We ran DFT-HSE06 on Ag2In2SiS6 [Cc, No. 9] and found that its calculated minimum direct energy gap is 2.09 eV and its calculated band gap including spin-orbit coupling is 2.09 eV. In experiments on it, the band gap is 2.41 eV (monoclinic). We ran DFT-HSE06 on AlSb3O6 [Cmc21, No. 36] and found that its calculated minimum direct energy gap is 4.28 eV, its calculated band gap including spin-orbit coupling is 4.17 eV, its density ρ is 4.91 g/cm3 and its formation energy ΔEcp relative to the most competing phases is 175 meV/atom. When TlBiP2S6 [P21, No. 4] is calculated with DFT-HSE06, the calculated minimum direct energy gap is 2.50 eV and the calculated band gap including spin-orbit coupling is 1.70 eV. As measured, it has a band gap of 1.81 eV (optical). We ran DFT-r2SCAN on SrBePF [P4/nmm, No. 129] and found that its calculated minimum direct energy gap is 1.70 eV. When K2Te [Fm-3m, No. 225] is calculated with DFT-HSE06, the calculated minimum direct energy gap is 3.04 eV and the calculated band gap including spin-orbit coupling is 2.76 eV. We ran DFT-HSE06 on Ra3Er2O5Br2 [I4/mmm] (remark: 4f levels left out) and found that its calculated minimum direct energy gap is 5.23 eV. When BaGa2O4 [P6322, No. 182] is calculated with DFT-HSE06, the calculated minimum direct energy gap is 4.82 eV. We ran DFT-HSE06 on Mg4Mo2O9 [P-3c1, No. 165] and found that its calculated minimum direct energy gap is 1.49 eV and its calculated band gap including spin-orbit coupling is 1.44 eV.